DFT results

MACE-MPA-0 (machine-learned potential) gives Zn2Ga3AlO8 (space group R-3m) (under biaxial strain of -1.5% in the (0001) plane) a cell volume per atom of 10.3 Å3/atom.

revPBE gives CaLaTi2O6 (space group Fm-3m) a cell volume per atom of 12.3 Å3/atom.

PBEsol predicts that Si2ZrTiO8 (space group Pmm2) has a cell volume per atom of 11.0 Å3/atom.

r2SCAN gives sodium aluminate (space group Fd-3m) a cell volume per atom of 15.6 Å3/atom.

PBEsol predicts that Ga4Al2P5As (space group Pmm2) (ε_[010] = -1.5%, uniaxial) has a cell volume per atom of 20.5 Å3/atom.

PBE gives Fe2Au3 (space group I4/mmm) a cell volume per atom of 15.8 Å3/atom.

PBEsol predicts that Cs2Ge2Cl3I3 (space group P-4m2) has a cell volume per atom of 35.4 Å3/atom.

PBE gives In5AlN6 (space group P3m1) a cell volume per atom of 15.1 Å3/atom.

PBEsol predicts that ordered Mg0.75Zn0.25O (space group Cmmm) has a cell volume per atom of 9.6 Å3/atom.

r2SCAN predicts that GeSi5 (space group I-4m2) (under biaxial strain of -2.25% in the (001) plane) has a cell volume per atom of 19.9 Å3/atom.

LDA predicts that Ba2TiSnO6 (space group Fm-3m) (at 9 GPa) has a cell volume per atom of 12.3 Å3/atom.

Experiment gives unstrained Mg2Pb (Fm-3m) a volume of 26.62 Å³/atom (diffraction). EAM (force field) predicts that Mg2Pb (space group Fm-3m) (+2% uniaxial strain along [110]) has a cell volume per atom of 30.6 Å3/atom.